Calculated properties

Formula, Symmetry, expt., Method, R2SCAN gap without the coupling [eV]
Cs2LiIrCl6, No. 164, -, DFT (r2SCAN), 2.36
La2SnI8, No. 12, -, DFT (r2SCAN), 2.01
Sr3Br5Cl, No. 10, -, DFT (r2SCAN), 5.12
gamma-orthorhombic B, -, band gap 2.1 eV (γ (orthorhombic)), DFT (r2SCAN), 1.61
Ba4As2BrCl, No. 10, -, DFT (r2SCAN), 1.33
CaLuF5, No. 15, -, DFT (r2SCAN), 7.49
AgCoSe2, R-3m, -, DFT (r2SCAN), 0.06
SrLaAuSe3, No. 63, -, DFT (r2SCAN), 1.64
malayaite (CaSnSiO5), -, -, DFT (r2SCAN), 4.25
CTAS (Ca3Al3TaSi2O14), -, -, DFT (r2SCAN), 5.28
Na3P3O6N3H3·H2O, C2, -, DFT (r2SCAN), 5.51
W3MoSe4S4, P3m1, -, DFT (r2SCAN), 0.88
ZnInGaSeS3, No. 1, -, DFT (r2SCAN), 2.21
K2Sn2S5, No. 15, band gap 2.36 eV (monoclinic), DFT (r2SCAN), 1.91
ordered Sr0.5Ca0.5P, No. 189, -, DFT (r2SCAN), 0.74
Tl2CdGeTe4, No. 121, -, DFT (r2SCAN), 0.48
BaSiF6, No. 166, -, DFT (r2SCAN), 8.79
Cs2ZnGeTe4, I-42m, -, DFT (r2SCAN), 0.89
Si6O7Cl10, P21/m, -, DFT (r2SCAN), 6.22
C12H14Br2N2Zn, No. 15, -, DFT (r2SCAN), 4.18
RbPSe3, No. 152, -, DFT (r2SCAN), 1.38
orthorhombic BiB3O6, -, BiB3O6 (C2): band gap 4.55 eV (single crystal), DFT (r2SCAN), 4.51
GeSiAsP, No. 156, -, DFT (r2SCAN), 0.38
B2 NaCl, Pm-3m, "NaCl (NaCl structure, Fm-3m): band gap 8.5 eV (approximate value)", DFT (r2SCAN), 4.91